DFT results

crystal  symmetry  system  method  remark  result  experimental value
C₁₃H₁₁Br₂N₂Sb  Cm  (001) biaxial strain, ε_∥ = +1.6%, ε_⊥ = 0  r²SCAN  doubtful  conduction-band effective mass 3.83 m0  -
SnTiS₂Se₂  Cm  -2.4% axial strain in the [010] direction  r2SCAN+D3(BJ)  -  density of states N(E) averaged over approximately E_F ± 0.2 eV 0.178 states/eV per atom; strain energy 3.756 meV atom⁻¹; uniaxial stress (tension positive) -2.310 GPa  -
Au₃La₃Sb₂AsH₃  R3  -  r²SCAN  -  bulk modulus B 79 GPa  -
In₃S₄  R3̄m  -  SCAN+rVV10  -  volume per atom 22.3 A^3/atom  In3S4 (Fd-3m): volume = 22.02 Å³/atom (diffraction)
Al₄Cu₂Ag  R3̄m  at p = 6 GPa  PET-OMAD-S (machine-learned potential)  -  volume per atom 14.0 A^3/atom  -
Al₂CS  R3̄m  -  optB88-vdW  -  volume per atom 12.3 A^3/atom  -
FeUSe₃  Cmcm  -  r²SCAN  -  density of states N(E) averaged over approximately E_F ± 0.2 eV 0.629 states/eV per atom; spin polarisation in the vicinity of the Fermi level 71.42 %; largest on-site spin moment 2.218 μ_B  -
Ti₂CaSrN₄  P4mm  -  HSE12s  -  calculated energy band gap 2.17 eV  -
V₃Cr₂Ba₅O₁₄  P1  -  PBE+U  -  volume per atom 14.9 A^3/atom  -
PbPtTi  F4̄3m  -  DFT-LDA  -  bulk modulus B 147 GPa  -
BaRbTeF  P4/nmm  -  PET-MAD-S 1.6+D3(BJ) (machine-learned potential)  without LO-TO splitting  top zone-centre optical mode 244 1/cm  -
B₃Al₅As₃P₅  R3m  -  GGA-PBEsol  -  volume per atom 17.8 A^3/atom  -
BiSrPO₆  P312  -  r²SCAN  -  elastic constant C33 122.5 GPa; elastic constant C44 43.19 GPa; Hill-averaged Poisson ratio 0.300; polycrystalline longitudinal elastic wave velocity v_l 5.511 km/s; speed of sound (shear waves, polycrystal) 2.943 km/s; Debye temperature from elastic constants 411.4 K  -
InGeP  P3m1  -  HSE  doubtful: it includes the strain energy of another functional's geometry  formation energy -0.18 eV per atom  -
SnIn₃Ag₁₂  P4/mmm  -  r²SCAN  -  a 4.185 Å; c lattice constant 16.89 Å; crystallographic density D_x 9.870 g cm⁻³; mean NN distance 2.959 Å  -
RbCl₂  I4/mmm  (110) in-plane biaxial strain of +3%  r2SCAN+D3(BJ)  -  volume per atom 35.9 A^3/atom  -
MnGe  Pm3̄m  lattice parameters set to MnSi values  PET-OMat-S (machine-learned potential)  -  polycrystalline longitudinal elastic wave velocity v_l 6.441 km/s; speed of sound (shear waves, polycrystal) 3.020 km/s; Debye temperature from elastic constants 454.5 K  -
NiCo₃Pt  R3m  -0.75% axial strain in the [010] direction  PET-OMat-S (machine-learned potential)  -  volume per atom 12.1 A^3/atom  -
Pd₃Sc  Pm3̄m  unit cell dimensions taken from CmPd3  HSE  -  calculated energy band gap 0.00 eV  -
Hf₂Cr₂C₃  C2/m  -  PET-OMat-S (machine-learned potential)  -  lowest zone-centre optic mode frequency (negative when imaginary) 118.0 1/cm  -
S₂As₂O₉  P2₁/c  -  HSE12  -  calculated energy band gap 6.44 eV  -
BiLi₂TlCl₆  R3̄  at p = 0.5 GPa  HSE  -  conduction-band effective mass 0.76 m0  -
Al₂SeSCl₂  Pm  -  PET-OMAD-S+D3(BJ) (machine-learned potential)  -  bulk modulus B 28 GPa  -
PtCo₄Fe  P6/mmm  -  PET-OMat-S (machine-learned potential)  -  bulk modulus B 180 GPa  -